Calculated properties

DFT-LDA gives Ge7Si in P3m1 a cell volume per atom of 21.9 Å³ per atom.

rev-vdW-DF2 predicts that Sb₂IrCoO₆ in No. 99 has a total magnetic moment per atom of 0.27 μB per atom.

MACE-MPA-0 (machine-learned potential) gives ordered Sn₀.₂₅Si₀.₇₅C in No. 156 a cell volume per atom of 11.9 Å³ per atom.

r²SCAN gives HfTaNb₂C₄ in No. 65 (1.5 GPa) a length of lattice vector a of 6.372 Å, a length of lattice vector b of 9.015 Å, a cell length c of 3.182 Å, a density of 10.78 g/cm3, a mean nearest-neighbour distance of 2.239 Å and a shortest Nb–X distance (X in the first shell) of 2.252 Å.

GGA-PBE gives V₂RuCoSi₂ in No. 31 (applied [010]–[001] shear of +2.4%) an average DOS within approximately ±0.4 eV of the Fermi level of 0.923 states/eV per atom, a ΔE vs. the undeformed cell of 2.330 meV per atom and a τ of 2.421 GPa.

In experiments on La2Co3 (Cmce), a = 4.853, b = 10.35, c = 7.801 Å (on the paper's own axes). GGA-PBEsol gives La2Co3 in Cmce (+1% biaxial strain in the (001) plane) a length of lattice vector a of 4.739 Å, a length of lattice vector b of 10.23 Å, a cell length c of 7.517 Å, a density of 8.286 g/cm3, a mean nearest-neighbour distance of 2.579 Å and a shortest La–X distance (X in the first shell) of 2.875 Å.

GGA-PBEsol predicts that ScZn₄ in No. 139 has a density of 6.545 g/cm3, a mean nearest-neighbour distance of 2.475 Å, a length of lattice vector a of 6.004 Å, a cell length c of 4.315 Å and an average nearest-neighbor distance at the 12-coordinate Zn site of 2.847 Å.

r²SCAN predicts that K₂TeOF₄ in No. 63 (3 GPa) has an effective mass of electrons of 2.10 m0.

revTPSS predicts that cadmium tin arsenide in No. 115 has an energy per atom referenced to the I4̄2d structure of 25.05 meV per atom.

r²SCAN gives Si₁₁C in No. 6 (+0.5% biaxial strain parallel to (001)) a cell volume per atom of 18.4 Å³ per atom.

RPBE+U predicts that zinc silicon nitride in No. 160 has a harmonic mean of the directional hole effective masses of 0.671 m0.

GGA-PBE gives double perovskite LiLa₂RuO₆ (uniaxial strain ∥ [010]: -0.75%) (remark: not the ground state) a longest Ru bond length in the first coordination shell of 1.976 Å and an average Poisson strain of 0.211 %.

DFT-LDA predicts that MgZnO2 in R-3m (-1% biaxial strain in the (0001) plane) has a (0001) out-of-plane strain of 0.654 %.

GGA-PBEsol predicts that platinum monogermanide in No. 198 has an average DOS within approximately ±0.2 eV of the Fermi level of 0.315 states/eV per atom.

GGA-PBE predicts that SnGeN2 in Ima2 (+1% biaxial strain in the (001) plane) has a longest Ge bond length in the first coordination shell of 1.939 Å and a (001) out-of-plane strain of -0.393 %.

PET-OMat-S (machine-learned potential) gives ScGaN2 in R-3m (+1% biaxial strain in the (0001) plane) a ΔE vs. the undeformed cell of 3.041 meV per atom and a mean biaxial stress (tension positive) of 4.535 GPa.

GGA-PBEsol gives ordered MgS₀.₅Se₀.₂₅Te₀.₂₅ in No. 156 a formation enthalpy of -1.18 eV per atom.

GGA-PBE predicts that Mg2Cd3STe4 in Cm (-0.8% uniaxial strain along [010]) has an effective mass of electrons of 0.12 m0.

r²SCAN gives Cu3Au-type ScPt₃ a K0 of 220 GPa.

In experiments on GaN (P63mc), the density is 6.15 g/cm³ (298 K). GGA-PBE gives rock-salt gallium nitride a density of 7.126 g/cm3, a mean nearest-neighbour distance of 2.137 Å, a length of lattice vector a of 4.273 Å and an average nearest-neighbor distance at the 6-coordinate Ga site of 2.137 Å.

LDA (VWN) predicts that ZrVTa₂Ti₂C₆ in No. 156 (-3% biaxial strain parallel to (0001)) has an average DOS within approximately ±0.4 eV of the Fermi level of 0.305 states/eV per atom.

Experiment gives unstrained Cu3Se2 (P-421m) a volume of 17.56 Å³/atom (diffraction). GGA-PBE predicts that Cu3Se2 in Cmm2 (-3.6% biaxial strain in the (001) plane) (remark: doubtful: it relaxed to a cell whose proportions differ from the given one's by over 8%) has a cell volume per atom of 17.4 Å³ per atom.

GGA-PBE predicts that a sheet of Hf2Zr2Se4Te3S (-1% uniaxial strain along a shortest lattice vector) (remark: doubtful) has a work function Φ of 4.93 eV.

PBE+D3(BJ) predicts that WTiSSe3 in P3m1 (-3% biaxial strain in the (0001) plane) has a length of lattice vector a of 3.215 Å, a cell length c of 12.62 Å, a density of 7.359 g/cm3, a mean nearest-neighbour distance of 2.482 Å, a shortest Se–X distance (X in the first shell) of 2.511 Å and a longest Se bond length in the first coordination shell of 2.533 Å.